1. LiIrNiGa (F-43m, no. 216): r2SCAN formation energy from the elements -0.40 eV per atom
2. La4PbAsTe2 (P2/m): HSE06 computed VBM–CBM gap 0.00 eV
3. HfRh5 (Cmmm, no. 65): PBEsol electronic density of states near the Fermi level (within about 0.2 eV) 1.145 states/eV per atom
4. TaP (I4_1md, no. 109), ε_biax = -1.5% in the (100) plane: HISS computed VBM–CBM gap 0.00 eV; vs measured: unstrained TaP (I41md): band gap 0 eV (metallic, no gap)
5. CoCu (P-3m1): r2SCAN wavenumber of the lowest-lying optical phonon at the Brillouin zone centre (negative if imaginary) 17.31 cm-1
6. TaMoIr2Co4 (Amm2, no. 38): SevenNet-0 (machine-learned potential) polycrystalline shear modulus in the Voigt-Reuss-Hill approximation 52.72 GPa, E_VRH 146.8 GPa, VRH Poisson's ratio 0.392, longitudinal sound speed in the polycrystalline material 4.563 km/s, aggregate shear-wave velocity VS 1.923 km/s, Debye temperature derived from elastic moduli 274.9 K
7. Sc3Ni2Ag (P4/mmm): MACE-MPA-0 (machine-learned potential) bulk modulus B0 94 GPa
8. SnIn4Se7 (P-3m1, no. 164): r2SCAN+rVV10 average volume per atom 25.7 Å³ per atom
9. SnVPt2Se8 (P2/m, no. 10): r2SCAN (remark: doubtful: it includes the strain energy of another functional's geometry) formation energy from the elements -0.50 eV per atom
10. Nb3Mo2Cu2 (R3m, no. 160): r2SCAN computed VBM–CBM gap 0.00 eV
11. K2Mg2SbBi (P4mm): r2SCAN harmonic average of the effective mass of holes over crystal directions 0.522 m_e, polycrystalline shear modulus in the Voigt-Reuss-Hill approximation 15.35 GPa, E_VRH 37.93 GPa, elastic constant C11 56.67 GPa, elastic constant C12 6.92 GPa
12. SrCaSe4 (P4/nbm, no. 125), in the SrCaTe4 lattice: GW (G0W0@r2SCAN) computed VBM–CBM gap 2.28 eV
13. Y2Sn3 (Cmcm, no. 63): AM05 electronic density of states near the Fermi level (within about 0.2 eV) 0.545 states/eV per atom
14. ScPdCu3Ni (R3m): PBEsol electronic density of states near the Fermi level (within about 0.2 eV) 0.422 states/eV per atom
15. MgSc4Ag2Zn (R-3m, no. 166): PBEsol elastic constant C33 146.3 GPa, elastic constant C44 25.39 GPa, VRH Poisson's ratio 0.321, longitudinal sound speed in the polycrystalline material 4.839 km/s, aggregate shear-wave velocity VS 2.483 km/s, Debye temperature derived from elastic moduli 306.6 K
16. C14H8O2 (P2_1/c, no. 14), at p = 1 GPa: rVV10 (remark: doubtful) harmonic average of the effective mass of holes over crystal directions 4.487 m_e